Simulation summary

1. tin silicide SnSi3 in Cm, +3% biaxial strain in the (001) plane, other dimensions held: GGA-PBEsol min. optical phonon freq. at Γ (imag. as negative) 60.46 cm⁻¹
2. CdZn4S3Te2 in R3m: MVS effective mass of electrons 0.21 m₀
3. LiTiRhPb intermetallic in F-43m: BLYP (remark: doubtful) orientationally averaged effective hole mass (harmonic average) 0.980 m₀
4. Mg2CdZn2O5 in Imm2: PET-OMat-S (machine-learned potential) min. optical phonon freq. at Γ (imag. as negative) 64.01 cm⁻¹, average lattice thermal conductivity at 300 K 17.01 W/m·K, κ_l,avg (300 K, no isotope scattering) 18.00 W/m·K
5. In4Sn2SeS in I-4: BEEF-vdW highest zone-center phonon frequency of the computed cell 190.3 cm⁻¹, energy relative to the composition-weighted average of In2SnSe and In2SnS in their I-42d forms 0.986 meV/atom
6. ZrTiZn4 intermetallic in F-43m: PBEsol+DMFT highest long-lived on-site d-electron moment in the paramagnetic (PM) phase 1.122 μ_B, largest unscreened (instantaneous) d-shell local moment 1.973 μ_B, quasiparticle mass renormalisation 1.688
7. BaPt in R-3m: GGA-PBEsol compression modulus 24 GPa
8. strontium calcium nickel carbide SrCa3Ni4C4 in I-42m: r²SCAN volumetric mass density 4.177 g/cm3, mean nearest-neighbour distance 2.063 Å, lattice parameter a 5.078 Å, c-axis length 15.13 Å, mean interatomic distance between calcium and its 4 nearest neighbouring atoms 2.584 Å, mean interatomic distance between strontium and its 4 nearest neighbouring atoms 2.679 Å
9. Au2Pt in Immm, on the lattice of Rh2Pt: HISS (remark: without LO-TO splitting) top zone-centre optical mode 211 cm⁻¹
10. lanthanum scandium indium nitride LaSc2InN in P4/mmm: GGA-PBEsol (remark: without LO-TO splitting) top zone-centre optical mode 433 cm⁻¹
11. AcCuSO6 in P312: r2SCANh theoretical bandgap energy 2.02 eV
12. Sr3BeN2O in P4/mmm: r²SCAN formation energy from the elements -1.58 eV per atom
13. HgTe in P3221, +3.6% shear strain between [11-20] and [0001]: PBEsol+D3(BJ) E_strained − E_unstrained 2.821 meV/atom, shearing stress 0.895 GPa
14. lead tin sulfide Pb3SnS4 in R-3m, +2.4% biaxial strain in the (0001) plane, other dimensions held: r²SCAN E_strained − E_unstrained 11.53 meV/atom, average in-plane stress (tensile positive) 2.807 GPa
15. Al2PAs in P-4m2, +1.2% uniaxial strain along [001]: DFT-LDA E_strained − E_unstrained 0.762 meV/atom, tension-positive uniaxial stress 0.986 GPa
16. CdHg4Se3Te2 in Imm2: HSE formation energy from the elements -0.37 eV per atom
17. B2 rhodium aluminide in Pm-3m, +2% biaxial strain in the (111) plane: optPBE-vdW min. optical phonon freq. at Γ (imag. as negative) 235.0 cm⁻¹
18. lithium niobium osmium silicide LiNbOsSi in F-43m: MS2 cell volume per atom 13.7 Å^3/atom
19. rhombohedral tungsten disulfide: r2SCAN+D3(BJ)+SOC cell volume per atom 18.0 Å^3/atom [experiment: volume = 17.74 Å³/atom (diffraction)]
20. CaAgGa2Ge in I4mm: MACE-MPA-0 (machine-learned potential) compression modulus 53 GPa
21. BaSr2H3O3Br3 in R3: GGA-PBEsol compression modulus 34 GPa
22. NbPd intermetallic in P4/mmm: HSE cell volume per atom 15.9 Å^3/atom
23. CoIr7 in Fm-3m: TM density of electronic states g(E) within roughly 0.2 eV on either side of the Fermi level 0.970 states/eV per atom, electron spin polarization in an energy window around E_F 5.62 %, highest spin magnetic moment among all atomic sites 2.026 μ_B
24. TiNbCr4 in F-43m: DFT-LDA cell volume per atom 12.9 Å^3/atom